Calculated properties

ScSe [Fm-3m], on the lattice of ScS by DFT (PBEsol) -> single-crystal elastic constant C44 25.60 GPa
fcc gold by DFT (PBE) -> single-crystal elastic constant C44 26.97 GPa; vs lab value: C44 = 42 GPa (cubic, single crystal, 296.5 K)
tetragonal Ga5P4Sb [I-4, No. 82] by MACE-MPA-0 (machine-learned potential) -> single-crystal elastic constant C44 51.58 GPa, Poisson's ratio from the Hill-averaged bulk and shear moduli 0.261, Vickers hardness HV from an empirical formula 6.382 GPa, aggregate compressional wave velocity VP 5.450 km/s, vt (polycrystal) 3.097 km/s, Debye temperature from elastic wave velocities 363.7 K
trigonal GeSi3 [P3m1, No. 156] by PET-OMat-S (machine-learned potential) -> single-crystal elastic constant C44 48.53 GPa
rhombohedral cesium germanium trichloride (CsGeCl3) [R3m, No. 160] by PET-OMat-S (machine-learned potential) -> single-crystal elastic constant C44 7.16 GPa, Poisson's ratio from the Hill-averaged bulk and shear moduli 0.245, aggregate compressional wave velocity VP 2.280 km/s, vt (polycrystal) 1.326 km/s, Debye temperature from elastic wave velocities 135.0 K
hexagonal CoNbSi [P-62m, No. 189] by PET-OMat-S (machine-learned potential) -> single-crystal elastic constant C44 132.3 GPa, Poisson's ratio from the Hill-averaged bulk and shear moduli 0.301, aggregate compressional wave velocity VP 6.612 km/s, vt (polycrystal) 3.528 km/s, Debye temperature from elastic wave velocities 492.0 K
hexagonal Nb5P6 [P63/mcm, No. 193] by MACE-MPA-0 (machine-learned potential) -> single-crystal elastic constant C44 88.76 GPa
B1 tantalum monocarbide by DFT (PBE) -> single-crystal elastic constant C44 176.9 GPa, Poisson's ratio from the Hill-averaged bulk and shear moduli 0.227, aggregate compressional wave velocity VP 6.576 km/s, vt (polycrystal) 3.910 km/s, Debye temperature from elastic wave velocities 576.0 K; vs lab value: C44 = 190 GPa (B1, single crystal, neutron data), Poisson's ratio = 0.24 (experiment of Brown et al. 1966), Debye temperature = 590 K (rock salt, powder, calorimetric, specific heat)
tetragonal CoCrAs [P4/nmm, No. 129] by PET-OMat-S (machine-learned potential) -> single-crystal elastic constant C44 48.82 GPa
tetragonal Al2InYAs4 [P4/mmm, No. 123] by PET-OMAD-S (machine-learned potential) -> single-crystal elastic constant C44 16.90 GPa, Poisson's ratio from the Hill-averaged bulk and shear moduli 0.312, aggregate compressional wave velocity VP 4.723 km/s, vt (polycrystal) 2.470 km/s, Debye temperature from elastic wave velocities 297.6 K
Zr4AlGe [P-6m2] by PET-OMAD-S (machine-learned potential) -> single-crystal elastic constant C44 52.96 GPa, Poisson's ratio from the Hill-averaged bulk and shear moduli 0.279, aggregate compressional wave velocity VP 5.218 km/s, vt (polycrystal) 2.889 km/s, Debye temperature from elastic wave velocities 356.7 K
trigonal CuNiCo [P3m1, No. 156] by EAM (force field) -> single-crystal elastic constant C44 60.00 GPa, Poisson's ratio from the Hill-averaged bulk and shear moduli 0.302, aggregate compressional wave velocity VP 5.280 km/s, vt (polycrystal) 2.810 km/s, Debye temperature from elastic wave velocities 417.0 K
tetragonal Al2Sc5InN8 [I-4m2, No. 119] by PET-OMat-S (machine-learned potential) -> single-crystal elastic constant C44 70.25 GPa, Poisson's ratio from the Hill-averaged bulk and shear moduli 0.334, aggregate compressional wave velocity VP 7.534 km/s, vt (polycrystal) 3.763 km/s, Debye temperature from elastic wave velocities 524.7 K
HfWMoC2 [R3m] by PET-OMat-S (machine-learned potential) -> single-crystal elastic constant C44 116.0 GPa, Poisson's ratio from the Hill-averaged bulk and shear moduli 0.273, aggregate compressional wave velocity VP 5.589 km/s, vt (polycrystal) 3.125 km/s, Debye temperature from elastic wave velocities 443.7 K
rhombohedral AlGaY2O6 [R3, No. 146] by SevenNet-0+D3(BJ) (machine-learned potential) -> single-crystal elastic constant C44 78.37 GPa, Poisson's ratio from the Hill-averaged bulk and shear moduli 0.274, aggregate compressional wave velocity VP 6.649 km/s, vt (polycrystal) 3.709 km/s, Debye temperature from elastic wave velocities 556.8 K
HgZnSSe [R3m] by Stillinger-Weber (force field) -> single-crystal elastic constant C44 23.16 GPa
cubic SnAgLi2 [Fm-3m, No. 225] by r2SCAN meta-GGA -> single-crystal elastic constant C44 44.84 GPa, Poisson's ratio from the Hill-averaged bulk and shear moduli 0.322
MnCu3 [P4/mmm] by PET-OMat-S (machine-learned potential) (remark: not the ground state) -> single-crystal elastic constant C44 82.93 GPa, Poisson's ratio from the Hill-averaged bulk and shear moduli 0.334, aggregate compressional wave velocity VP 4.538 km/s, vt (polycrystal) 2.267 km/s, Debye temperature from elastic wave velocities 327.6 K
rhombohedral Al2CoAg [R3m, No. 160] by EAM (force field) -> single-crystal elastic constant C44 37.44 GPa, Poisson's ratio from the Hill-averaged bulk and shear moduli 0.337, aggregate compressional wave velocity VP 5.334 km/s, vt (polycrystal) 2.643 km/s, Debye temperature from elastic wave velocities 355.6 K
Ba2SnPbO6 [P4/mmm] by MACE-MPA-0 (machine-learned potential) -> single-crystal elastic constant C44 58.85 GPa, Poisson's ratio from the Hill-averaged bulk and shear moduli 0.258, aggregate compressional wave velocity VP 5.183 km/s, vt (polycrystal) 2.959 km/s, Debye temperature from elastic wave velocities 391.8 K
Cs5Sr2Bi3 [I4/mmm] by PET-OMat-S (machine-learned potential) -> single-crystal elastic constant C44 6.21 GPa, Poisson's ratio from the Hill-averaged bulk and shear moduli 0.264, aggregate compressional wave velocity VP 2.159 km/s, vt (polycrystal) 1.223 km/s, Debye temperature from elastic wave velocities 107.8 K
tetragonal SnPdCu6 [P4/mmm, No. 123] by SevenNet-l3i5 (machine-learned potential) -> single-crystal elastic constant C44 49.60 GPa, Poisson's ratio from the Hill-averaged bulk and shear moduli 0.380, aggregate compressional wave velocity VP 4.423 km/s, vt (polycrystal) 1.949 km/s, Debye temperature from elastic wave velocities 274.6 K
rhombohedral iron palladium (FePd) [R-3m, No. 166] by EAM (force field) -> single-crystal elastic constant C44 46.02 GPa, Poisson's ratio from the Hill-averaged bulk and shear moduli 0.361, aggregate compressional wave velocity VP 4.888 km/s, vt (polycrystal) 2.282 km/s, Debye temperature from elastic wave velocities 323.1 K
trigonal FeMgTe2 [P3m1, No. 156] by PET-OMat-S (machine-learned potential) -> single-crystal elastic constant C44 7.38 GPa
trigonal GeSSe [P3m1, No. 156] by optB88-vdW -> single-crystal elastic constant C44 9.03 GPa
hexagonal Zr3WTe8 [P-6m2, No. 187] by rVV10 (remark: doubtful: differences from other cells or methods may come from unequal k-meshes, smearings or other settings) -> single-crystal elastic constant C44 6.30 GPa
rhombohedral BiTl3Se3 [R3m, No. 160] by SevenNet-l3i5 (machine-learned potential) -> single-crystal elastic constant C44 2.67 GPa, Poisson's ratio from the Hill-averaged bulk and shear moduli 0.357, aggregate compressional wave velocity VP 1.411 km/s, vt (polycrystal) 0.665 km/s, Debye temperature from elastic wave velocities 69.53 K
rhombohedral SnBi2NiO6 [R3, No. 146] by SevenNet-0 (machine-learned potential) -> single-crystal elastic constant C44 41.04 GPa, Poisson's ratio from the Hill-averaged bulk and shear moduli 0.301, aggregate compressional wave velocity VP 4.028 km/s, vt (polycrystal) 2.147 km/s, Debye temperature from elastic wave velocities 299.0 K
rhombohedral Ag2FBr [R-3m, No. 166] by PET-MAD-S 1.6 (machine-learned potential) -> single-crystal elastic constant C44 11.15 GPa, Poisson's ratio from the Hill-averaged bulk and shear moduli 0.402, aggregate compressional wave velocity VP 3.097 km/s, vt (polycrystal) 1.251 km/s, Debye temperature from elastic wave velocities 158.8 K
hexagonal B2NP [P-6m2, No. 187] by GFN1-xTB (tight binding) (remark: doubtful: it relaxed to a cell whose proportions differ from the given one's by over 8%) -> single-crystal elastic constant C44 4.17 GPa, Poisson's ratio from the Hill-averaged bulk and shear moduli 0.420
trigonal ZnHg2STe2 [P3m1, No. 156] by DFT (PBE) -> single-crystal elastic constant C44 13.61 GPa, Poisson's ratio from the Hill-averaged bulk and shear moduli 0.411, aggregate compressional wave velocity VP 2.699 km/s, vt (polycrystal) 1.047 km/s, Debye temperature from elastic wave velocities 112.3 K
hexagonal CdCaAsBr [P-6m2, No. 187], lattice parameters set to CaCdAsCl values by DFT (PBEsol) -> single-crystal elastic constant C44 7.41 GPa, Poisson's ratio from the Hill-averaged bulk and shear moduli 0.431